| compound | symmetry | system | functional | result | experiment |
|---|---|---|---|---|---|
| Ta | Im-3m | - | LDA | volume 17 Å³/atom | volume = 18.01 Å³/atom (diffraction) |
| AlGaO<sub>3</sub> | Cm | +1.6% biaxial strain in the (001) plane | PET-MAD-S 1.6 (machine-learned potential) | volume 10 Å³/atom | - |
| BiAlO3 | R3m | -0.75% uniaxial strain along [11-20] | PBE | hole mass (harmonic mean over directions) 1.417 m_e; energy relative to the unstrained cell 0.365 meV/atom; uniaxial stress, positive in tension -1.246 GPa | - |
| CdLiPO<sub>4</sub> | Pnma | -2.25% uniaxial strain along [100] | PBEsol | volume 11 Å³/atom | unstrained CdLiPO4 (Pna21): volume = 11.54 Å³/atom (diffraction) |
| CuIrMn2 | #47 | - | PET-OMat-S (machine-learned potential) | shear modulus (Hill average) 91.34 GPa; Young's modulus (Hill average) 233.1 GPa | - |
| NbMo3Se8 | P-6m2 | on the lattice of NbMo3S8 | WC | calculated band gap 0.0 eV | - |
| 4H-SiC | P63mc | +1% uniaxial strain along [0001], other dimensions held | PBEsol | mean distance to the nearest neighbour 1.888 Å; shortest distance from Si to its first shell of neighbours 1.887 Å; longest distance from Si to its first shell of neighbours 1.908 Å | - |
| CoFeO<sub>2</sub> | P3m1 | - | PBEsol | density of states within about 0.4 eV of the Fermi level 1.033 states/eV per atom; spin polarisation near the Fermi level -68.36 %; largest spin moment on one atom 3.629 μB | - |